rhombohedral LaGaO3 in R-3c, +3.6% biaxial strain in the (0001) plane, other dimensions held by HSE12s → theoretical smallest direct gap 4.918 eV; vs measured: unstrained LaGaO3 (orthorhombic perovskite, Pnma): band gap = 4.4 eV
Zn4Cd2SeS5 in P1, triclinic, +2% uniaxial strain along [001] by HSE06 → theoretical smallest direct gap 2.574 eV
MoLi3O3F3 in R3, rhombohedral, -1% biaxial strain in the (0001) plane by r²SCAN → theoretical smallest direct gap 4.620 eV
AlGaInAs3 in P3m1, trigonal, +3% uniaxial strain along [0001] by r2SCAN+D3(BJ) → theoretical smallest direct gap 0.529 eV
LaTe2 in P2_1/c, monoclinic by HSE06 (remark: doubtful: the gap is so narrow that the bands may be crossed or inverted) → theoretical smallest direct gap 0.826 eV
Al3GaPAs3 in Cm, monoclinic, -1.5% biaxial strain in the (010) plane by r2SCAN0 → theoretical smallest direct gap 3.306 eV
CsSbCl6 in R-3, rhombohedral by MGGAC → theoretical smallest direct gap 3.031 eV
SrTe in P6_3/mmc, hexagonal, at 1.5 GPa by HSE06 → theoretical smallest direct gap 2.818 eV; vs measured: SrTe (Fm-3m) at ambient pressure: smallest direct gap = 3.6 eV (optical spectroscopy)
WZnBa2O6 in Fm-3m, cubic by HSE06@PBE → theoretical smallest direct gap 4.937 eV
MgAg2TiS4 in I-42m by B3PW91 → theoretical smallest direct gap 2.814 eV
K2NiF4-type ZnK2F4 by HSE06 → theoretical smallest direct gap 8.096 eV
ScInB2N4 in I-42m, tetragonal by DD-RSH-CAM → theoretical smallest direct gap 3.824 eV
CsI2 in C2/m, monoclinic by LDA → theoretical smallest direct gap 1.583 eV
RbBrF2 in R-3m, rhombohedral, -2.25% biaxial strain in the (0001) plane, other dimensions held by vdW-DF-cx → theoretical smallest direct gap 2.690 eV
Hg2CdSTe2 in Cm by HISS+SOC → theoretical smallest direct gap 0.496 eV
Ga2In2P3As in Cmm2, orthorhombic by r2SCAN+rVV10 → theoretical smallest direct gap 1.073 eV
LuNaPo2 in R-3m, rhombohedral, +1.6% uniaxial strain along [11-20] by revTPSS → theoretical smallest direct gap 1.363 eV
AlMg2NaTe4 in I-42m, tetragonal by r²SCAN → theoretical smallest direct gap 2.869 eV
BaTiF6 in R-3m, +2.4% uniaxial strain along [11-20] by evGW@r2SCAN → theoretical smallest direct gap 10.99 eV
InMgBr2Cl in P4/mmm, tetragonal, +2% uniaxial strain along [110] by LDA (VWN) → theoretical smallest direct gap 2.650 eV
Sn2Ge3SeTe4 in R3m, rhombohedral by HSE06 → theoretical smallest direct gap 0.893 eV
H6O2ICl in R3m, -3% biaxial strain in the (0001) plane by LDA (remark: doubtful: it relaxed to a cell whose proportions differ from the given one's by over 8%) → theoretical smallest direct gap 4.485 eV
Li2LaAlO4 in I-42m, +2.4% biaxial strain in the (110) plane, other dimensions held by HSE06 → theoretical smallest direct gap 6.535 eV
ordered Cd0.75Zn0.25Se in Amm2, orthorhombic, +1.2% shear strain between [010] and [100] by r²SCAN → theoretical smallest direct gap 1.087 eV
NaKCs2OI2 in Immm, orthorhombic, -2.4% biaxial strain in the (001) plane by B3LYP+SOC → theoretical smallest direct gap 3.240 eV
PbCsBr3 in I4/mcm, tetragonal, +1.6% biaxial strain in the (110) plane by revM06 → theoretical smallest direct gap 4.152 eV
Ag3PS4 in Pmn21, +0.5% biaxial strain in the (001) plane by LDA → theoretical smallest direct gap 1.273 eV; vs measured: unstrained Ag3PS4 (Pmn21): band gap = 2.43 eV (powder, diffuse reflectance)
Al2GaP2Sb in I-4m2, tetragonal, +3% biaxial strain in the (001) plane by AM05 → theoretical smallest direct gap 0.916 eV
Zn2Cd2MgO5 in Imm2, orthorhombic by r²SCAN → theoretical smallest direct gap 0.751 eV
zinc-blende AlP in F-43m, +0.5% biaxial strain in the (110) plane by HSE06 → theoretical smallest direct gap 4.150 eV; vs measured: unstrained AlP (cubic, F-43m): smallest direct gap = 3.6 eV (4.2 K, at Γ point)
In3SiCN3 in Pm by HSE06 → theoretical smallest direct gap 1.855 eV
TiGe2C3 in P6_3mc, hexagonal by HSE06 → theoretical smallest direct gap 2.497 eV